We ran r2SCAN with spin-orbit coupling on Li5NpO6 (C2/m) and found that its spin splitting at the valence edge in r2SCAN is 0.000 meV, its Rashba coefficient of the valence edge in r2SCAN is 0.00 eV Å, its spin splitting at the conduction edge in r2SCAN is 0.000 meV, its Rashba coefficient of the conduction edge in r2SCAN is 0.00 eV Å and its valley splitting of the valence edge in r2SCAN is 0.000 meV.
When ThAu intermetallic (Cmcm) is calculated with r2SCAN meta-GGA, the volume is 26.1 Å³ per atom.
We ran HSE06 hybrid DFT on CuAlSiTe4 (I-4) and found that its calculated band gap is 1.10 eV.
We ran VASP (HSE06, coarse mesh) on AlGaIn2Sb4 at a strain of −2% and found that its radiative coefficient B is 1.93 10⁻¹⁰ cm³/s, its log10 of the direct hole Auger coefficient Cp is -29.90 cm⁶/s and its height of the lowest X or L valley is -0.0907 eV.
When CdTe with 25% ZnTe, doped with 10^20.6 cm⁻³ Li, grown at 1000 °C with anion share 1 is calculated with our DFT code (r2SCAN), the log10 of the holes per cm³ is 20.32, the acceptor level is 0.0485 eV, the log10 of the compensating charge per cm³ is 19.53, the log10 of the solubility per cm³ is 21.20 and the supersaturation is -0.115 eV.
When a Tl2AlSe2Br(110) slab (I-4m2) is calculated with r2SCAN+rVV10, the semilocal ionisation energy is 5.32 eV and the semilocal electron affinity is 3.93 eV.
When GaAs with Be impurities at 10^18.16 cm⁻³, grown at 400 °C under conditions corresponding to 0.55 on a scale from anion-poor (0) to anion-rich (1) is calculated with our DFT code (r2SCAN) (remark: an upper limit), the log10 of the compensating charge per cm³ is 12.
We ran VASP (PBE, rigid bands) on H|Ge1Si1|Br at −1.5% strain with 20×10¹² holes per cm² and found that its Stark shift of the gap is 41 meV.
When the 4H polytype of SiC containing 10^19.95 Al dopant atoms/cm³ after growth at 2200 °C in a 10^−1 bar hydrogen ambient with anion share 1 is calculated with VASP (PBEsol) (remark: hydrogen from H2 or its compound with the anion, whichever gives it the lower chemical potential), the log10 of the holes per cm³ is 19.32, the acceptor level is 0.160 eV and the supersaturation is -0.736 eV.
We ran r2SCAN meta-GGA on Ti5Nb5Ge6 (titanium niobium germanide) (Amm2) and found that its density is 7.27 g/cm³, its energy above competing phases is 27 meV/atom, its cohesive energy is 5.55 eV/atom and its states at Fermi level is 0.68 per eV per atom.
In the lab, MgCd (Pmma) shows a volume of 21.31 Å³/atom (diffraction). When B19 Mg0.5Cd0.5 is calculated with r2SCAN meta-GGA, the volume is 20.9 Å³ per atom.
We ran DFT (PBEsol) on Be4WO7 (beryllium tungsten oxide) (P6_3mc) and found that its energy of formation is -2.58 eV per atom.
We ran r2SCAN+rVV10 on KCuSc2Te4 (potassium copper scandium telluride) (P2/m) and found that its volume is 28.9 Å³ per atom.
When Th3Ir intermetallic (Pm-3m) is calculated with DFT (PBE), the density is 13.71 g/cm³, the cohesive energy is 6.54 eV/atom and the states at Fermi level is 1.80 per eV per atom.
We ran HSE06 hybrid DFT on HfNAt (Pmmn) and found that its calculated band gap is 1.95 eV.
We ran r2SCAN meta-GGA on LuRe2BC (Cmcm) and found that its volume is 13.2 Å³ per atom.
When Cl|Si1Ge3Si1|H at +1% strain with 24.5×10¹² holes per cm² is calculated with Quantum ESPRESSO (PBE, charged gate), the Stark shift of the gap is -36 meV.
When Dion–Jacobson RbLaNb2O7 (Imma) is calculated with r2SCAN meta-GGA, the density is 5.16 g/cm³, the energy above competing phases is 11 meV/atom and the cohesive energy is 6.50 eV/atom.
We ran r2SCAN+rVV10 on Rb2LiTlCl6 (rubidium lithium thallium chloride) (Fm-3m) and found that its volume is 26.4 Å³ per atom.
When TlGaSi3As4 (C2/m) is calculated with r2SCAN+rVV10, the volume is 25.4 Å³ per atom.
We ran r2SCAN meta-GGA on Li2PdAu intermetallic (Fm-3m) and found that its volume is 13.6 Å³ per atom.
When Si: the Si(001) surface with 2 Ge, 1 Si and 2 H added, structure 063aeb is calculated with r2SCAN meta-GGA, the energy from the start is -2.26 eV.
When NdCoGe3 (neodymium cobalt germanide) (I4mm) is calculated with r2SCAN meta-GGA (remark: 4f levels left out), the calculated band gap is 0.00 eV.
When ZnP2H2 (P1) is calculated with r2SCAN meta-GGA, the net moment is 0.00 μB per atom.